How well do first-principles methods describe KSmGeSe4 (P21)?

Volume. Calculations give 30.49 Å³/atom with PBE, 29.52 Å³/atom with r2SCAN and 28.52 Å³/atom with r2SCAN+rVV10. In the lab it is 28.80 Å³/atom (298 K, diffraction).